First-principles data

* tungstenite (tungsten disulfide) (space group No. 194): LDA average volume per atom 17.1 Å³ per atom [observed: volume = 17.68 Å³/atom (diffraction)]
* MgCl2 (space group Ibam): HSE06 calculated minimum direct band gap 6.359 eV [observed: MgCl2 (R-3m): band gap = 9.2 eV]
* NiWSi4 (space group F222): PBEsol calculated density 7.513 g/cc, average nearest-neighbor distance 2.537 Å, lattice parameter a 4.409 Å, b-axis lattice constant 7.948 Å, c-axis length 8.953 Å, mean bond length between the Ni site and its 14 nearest neighbours 2.761 Å
* Cu2InGaSe4 (space group No. 82), +2% biaxial strain in the (001) plane: RPBE+D3 average volume per atom 23.6 Å³ per atom